r2SCAN meta-GGA gives ReB2-type RuB$_2$ a calculated E$_g$ of 0.00 eV. In the lab, RuB2 (Pmmn) shows a band gap of 0 eV (a metal, no gap). r2SCAN+rVV10 gives NbIBr3Cl (space group P-1) a calculated E$_g$ of 1.62 eV. r2SCAN meta-GGA gives Zr$_5$Bi$_3$S (space group P6$_3$/mcm) a calculated E$_g$ of 0.00 eV. r2SCAN meta-GGA gives La2Ni4Ge3Si (space group P-4m2) a calculated E$_g$ of 0.00 eV. HSE06 hybrid DFT gives C$_{13}$H$_9$NO$_6$ (space group P$\bar{1}$) a calculated E$_g$ of 2.99 eV. HSE06 hybrid DFT gives C$_{13}$H$_{13}$NO$_4$ (space group P$\bar{1}$) a calculated E$_g$ of 3.26 eV. HSE06 hybrid DFT predicts that Rb$_2$NpO$_4$ (space group I4/mmm) has a calculated E$_g$ of 3.47 eV. HSE06 hybrid DFT gives Ba$_2$PdIr$_3$O$_{12}$ (space group R$\bar{3}$m) a calculated E$_g$ of 0.00 eV. HSE06 hybrid DFT gives CaMg2Cu2Sn2 (space group R-3m) a calculated E$_g$ of 0.00 eV. HSE06 hybrid DFT predicts that Rb$_4$PbBr$_6$ (space group R$\bar{3}$c) has a calculated E$_g$ of 4.77 eV. r2SCAN+rVV10 predicts that La$_8$SbAs$_3$Te$_4$ (space group R$\bar{3}$m) has a calculated E$_g$ of 0.00 eV. HSE06 hybrid DFT predicts that K$_2$NaAlP$_2$ (space group Ibam) has a calculated E$_g$ of 2.45 eV. r2SCAN meta-GGA gives La$_2$CuZn$_4$Ge$_3$ (space group P$\bar{4}$m2) a calculated E$_g$ of 0.00 eV. r2SCAN meta-GGA gives La$_2$V$_3$Ge$_4$ (space group P2$_1$/c) a calculated E$_g$ of 0.00 eV. HSE06 hybrid DFT predicts that C$_{14}$H$_{24}$CuN$_2$O$_{10}$S$_4$ (space group P$\bar{1}$) has a calculated E$_g$ of 3.95 eV. HSE06 hybrid DFT predicts that KPb$_2$LaBr$_8$ (space group P2/m) has a calculated E$_g$ of 3.89 eV. HSE06 hybrid DFT predicts that Sc$_5$AsSe$_5$ (space group C2/m) has a calculated E$_g$ of 0.00 eV. HSE06 hybrid DFT predicts that PbWO$_4$I (space group C2/m) has a calculated E$_g$ of 2.10 eV. HSE06 hybrid DFT predicts that Cd2GeSiAs4 (space group I-4) has a calculated E$_g$ of 1.01 eV. r2SCAN+rVV10 gives CdGa2Se3S (space group P1) a calculated E$_g$ of 2.11 eV. r2SCAN+rVV10 predicts that brannerite-type MgV2O6 (space group C2/m) has a calculated E$_g$ of 2.99 eV. HSE06 hybrid DFT gives TaS$_4$ (space group C2/c) a calculated E$_g$ of 1.29 eV. r2SCAN+U predicts that CuMg$_2$Nb$_2$O$_8$ (space group C2/c) has a calculated E$_g$ of 1.99 eV. HSE06 hybrid DFT predicts that KLi$_2$VO$_4$ (space group I$\bar{4}$2m) has a calculated E$_g$ of 5.49 eV. HSE06 hybrid DFT predicts that FeNiPt$_6$ (space group P4/mmm) has a calculated E$_g$ of 0.00 eV. HSE06 hybrid DFT predicts that Na$_3$Y$_2$NpSe$_6$ (space group C2/m) has a calculated E$_g$ of 2.03 eV. HSE06 hybrid DFT gives NaSrAlH$_6$ (space group F$\bar{4}$3m) a calculated E$_g$ of 3.62 eV. HSE06 hybrid DFT gives Rb$_2$TlVI$_6$ (space group R$\bar{3}$) a calculated E$_g$ of 1.73 eV. r2SCAN meta-GGA gives Hf2V3Ga (space group R-3m) a calculated E$_g$ of 0.00 eV. HSE06 hybrid DFT gives Rb$_2$TiF$_6$ (space group P6$_3$mc) a calculated E$_g$ of 7.26 eV. HSE06 hybrid DFT predicts that CrNi$_9$Sb$_2$ (space group P4/mmm) has a calculated E$_g$ of 0.00 eV. HSE06 hybrid DFT predicts that Pd$_3$Te$_4$ (space group Fd$\bar{3}$m) has a calculated E$_g$ of 0.00 eV. Experimentally, Pd1.5Te2 (alloy) has a band gap of 0 eV (a metal, no gap).